- orthorhombic ordered W$_{0.75}$Mo$_{0.25}$S$_2$ (Imm2, no. 44), +1.5% [001]/[010] shear strain: PBE+D3(BJ) elastic strain energy 0.265 meV atom⁻¹, shear stress 0.323 GPa
- trigonal KEuAg2As2 (No. 164): PET-OMat-S (machine-learned potential) VRH shear modulus G 18.84 GPa, Hill-averaged Young's modulus 47.97 GPa, single-crystal elastic constant C11 88.78 GPa, single-crystal elastic constant C12 33.93 GPa, single-crystal elastic constant C13 20.03 GPa, single-crystal elastic constant C33 34.12 GPa
- monoclinic CoAl$_2$Ni (Cm, no. 8): SevenNet-l3i5 (machine-learned potential) VRH shear modulus G 63.64 GPa, Hill-averaged Young's modulus 170.4 GPa, ν$_{VRH}$ 0.339, v$_L$ (polycrystal) 6.677 km s⁻¹, polycrystalline transverse sound velocity 3.296 km s⁻¹, Debye characteristic temperature from elastic data 479.1 K
- cubic Laves phase LaAl$_2$ (Fd$\bar{3}$m, no. 227): WC (remark: doubtful: it includes the strain energy of another functional's geometry) E$_f$ -0.5 eV per atom [experiment: formation enthalpy = -150.7 kJ/mol]
- rhombohedral Pt$_4$S$_4$SeTe$_3$ (R3m, no. 160): GGA-PBEsol E$_f$ -0.4 eV per atom
- tetragonal K$_4$OI$_2$ (I4/mmm, no. 139): HSE06@PBE calculated VBM–CBM gap 2.7 eV
- Cu2InAlTe4 (I-4), +1.2% uniaxial strain along [110]: GGA-PBEsol electron band mass 0.06 m₀
- rhombohedral ordered Si$_{0.5}$Sn$_{0.5}$ (R$\bar{3}$m, no. 166): GFN1-xTB (tight binding) (remark: without LO-TO splitting) highest-frequency Γ mode without LO–TO splitting 399 1/cm
- trigonal ordered VS$_{0.5}$Se$_{1.5}$ (P3m1, no. 156): GGA-PBE D(E) averaged from about 0.2 eV below to about 0.2 eV above E$_F$ 0.416 states/eV per atom, spin polarisation near the Fermi level -26.83 %, maximum spin magnetic moment on a single atom 0.782 μB
- calcite-type GaBO$_3$ (R$\bar{3}$c, no. 167): r²SCAN crystallographic density D$_x$ 4.982 g/cm3, mean NN distance 1.500 Å, lattice parameter a 4.572 Å, lattice parameter c 14.20 Å, average nearest-neighbor distance at the 6-coordinate Ga site 1.992 Å [experiment: a = 4.566, c = 14.176 Å (100 K, diffraction)]
- hexagonal LiBaBi (P$\bar{6}$2m, no. 189), under uniaxial strain of +1% in the [0001] direction: GGA-PBE lowest optical phonon frequency at Γ (imaginary shown as negative) 41.40 1/cm
- orthorhombic Mg$_3$FeSi$_2$O$_8$ (Pmc2$_1$, no. 26), (001) in-plane biaxial strain of -1%: GGA-PBEsol calculated VBM–CBM gap 0.2 eV